Q: What does r2SCAN meta-GGA give for a (010)-oriented surface of marcasite-type OsP2 (thickness t = 5.9 Å)?
A: The conduction band minimum below the vacuum level is 4.89 eV.

Task: estimate the HSE06@PBE result for a (110)-oriented surface of sphalerite (ZnS) (thickness t = 5.7 Å).
Answer: conduction band minimum below the vacuum level 3.37 eV
Experimentally, it has an electron affinity of 3.8 eV ((110) face, photoemission ionisation energy minus band gap).

Task: estimate the optB88-vdW result for a sheet of BiGaTa2Se8 (P2) (1 layer).
Answer: conduction band minimum below the vacuum level 5.43 eV

Task: estimate the DFT (PBE) result for a (110)-oriented surface of rock-salt LiH (thickness t = 7.0 Å).
Answer: conduction band minimum below the vacuum level 1.24 eV

Q: What does HSE06@PBE give for a 2D slab of Ge2SSe (P2_1/m) (N = 3 layers)?
A: The conduction band minimum below the vacuum level is 3.35 eV.

Q: What does BLYP give for a (11-20)-oriented surface of InGa2AsSb2 (P3m1) (thickness t = 8.8 Å)?
A: The conduction band minimum below the vacuum level is 3.59 eV.

Task: estimate the PBE+D3(BJ) result for a 2D slab of 3R-MoSSe (R3m) (N = 2 layers) (remark: doubtful).
Answer: conduction band minimum below the vacuum level 5.05 eV

Q: What does DFT (PBE) give for a (110)-oriented surface of thortveitite-type In2Ge2O7 (thickness t = 15.9 Å)?
A: The conduction band minimum below the vacuum level is 5.90 eV.

Task: estimate the SCAN result for a (110)-oriented surface of zinc-blende BP (thickness t = 8.0 Å).
Answer: conduction band minimum below the vacuum level 5.10 eV

Task: estimate the DFT-LDA result for a (10-10)-oriented surface of scandium aluminum nitride Sc2AlN3 (P-3m1) (thickness t = 10.8 Å).
Answer: conduction band minimum below the vacuum level 3.40 eV

Q: What does DFT-LDA give for a (110)-oriented surface of chalcopyrite CdGeAs2 (I-42d) (thickness t = 8.4 Å)?
A: The conduction band minimum below the vacuum level is 4.65 eV.

Task: estimate the PBE+D3 result for a (11-20)-oriented surface of GaBAsSb (R3m) (thickness t = 7.7 Å).
Answer: conduction band minimum below the vacuum level 4.16 eV

Q: What does DFT (PBEsol) give for a 2D slab of Sn3SiS8?
A: The conduction band minimum below the vacuum level is 5.41 eV.

Q: What does DFT-LDA give for a (10-10)-oriented surface of PbSi5C6 (P31m) (thickness t = 14.4 Å)?
A: The conduction band minimum below the vacuum level is 4.59 eV.

Task: estimate the DFT (PBEsol) result for a (100)-oriented surface of GeSiO4 (P-42_1m) (thickness t = 4.3 Å).
Answer: conduction band minimum below the vacuum level 5.44 eV

Q: What does WC give for a 2D slab of Si3H (F substitution at the outermost H sites)?
A: The conduction band minimum below the vacuum level is 5.80 eV.

Q: What does r2SCAN+rVV10 give for a 2D slab of GeBiSbTe4 (C2/m) (1L)?
A: The conduction band minimum below the vacuum level is 4.18 eV.

Task: estimate the HSE06@PBE result for a 2D slab of PtAsF (P3m1) (N = 2 layers) (remark: doubtful).
Answer: conduction band minimum below the vacuum level 4.16 eV

Task: estimate the vdW-DF-cx result for a 2D slab of WSSe (P-3m1) (N = 5 layers) (remark: doubtful).
Answer: conduction band minimum below the vacuum level 4.32 eV

Q: What does rev-vdW-DF2 give for a 2D slab of SnGeSe2 (P2_1/m) (1L)?
A: The conduction band minimum below the vacuum level is 4.13 eV.

Q: What does HSE06@PBE give for a (110)-oriented surface of zinc telluride ZnTe (thickness t = 19.3 Å)?
A: The conduction band minimum below the vacuum level is 3.15 eV.
As measured, ZnTe (F-43m) has an electron affinity of 3.53 eV.

Q: What does DFT (PBEsol) give for a (0001)-oriented surface of LuOF (R-3m) (thickness t = 18.6 Å)?
A: The conduction band minimum below the vacuum level is 2.05 eV.

Task: estimate the DFT (PBEsol) result for a (100)-oriented surface of Mg2SnSiN4 (I-4) (thickness t = 4.7 Å).
Answer: conduction band minimum below the vacuum level 3.59 eV

Task: estimate the DFT (PBE) result for a (110)-oriented surface of chalcopyrite-type ZnSnP2 (thickness t = 6.0 Å).
Answer: conduction band minimum below the vacuum level 4.99 eV
In the lab, ZnSnP2 (chalcopyrite, I-42d) shows an electron affinity of 4.25 eV.

Q: What does SCAN give for the (100) surface of HfO2 (Pca21) (5.2 Å film)?
A: The conduction band minimum below the vacuum level is 3.22 eV.
Measurements on HfO2 (phase not stated) find an electron affinity of 2.7 eV.

Task: estimate the DFT (PBEsol) result for a (11-20)-oriented surface of Ga3NAs2 (P3m1) (thickness t = 3.7 Å).
Answer: conduction band minimum below the vacuum level 3.47 eV

Q: What does DFT (PBEsol) give for a (001)-oriented surface of rock-salt RbF (Fm-3m) (thickness t = 11.2 Å)?
A: The conduction band minimum below the vacuum level is 0.74 eV.

Task: estimate the DFT (PBE) result for a (010)-oriented surface of GeSi2N4 (P2_1/m) (thickness t = 4.4 Å).
Answer: conduction band minimum below the vacuum level 5.16 eV

Q: What does DFT (PBE) give for a (110)-oriented surface of orthorhombic tridymite (SiO2) (C222_1) (thickness t = 13.2 Å)?
A: The conduction band minimum below the vacuum level is 4.94 eV.
In the lab, SiO2 (phase not stated) shows an electron affinity of 0.9 eV.

Q: What does HSEsol give for a (11-20)-oriented surface of 2H-AgCoO2 (thickness t = 4.3 Å)?
A: The conduction band minimum below the vacuum level is 4.31 eV.

Task: estimate the DFT (PBE) result for a (0001)-oriented surface of hexagonal ZnTiO3 (thickness t = 9.2 Å).
Answer: conduction band minimum below the vacuum level 3.21 eV

Task: estimate the HSE06@PBE result for a (010)-oriented surface of AlB2N3 (Cm) (thickness t = 7.9 Å).
Answer: conduction band minimum below the vacuum level 2.36 eV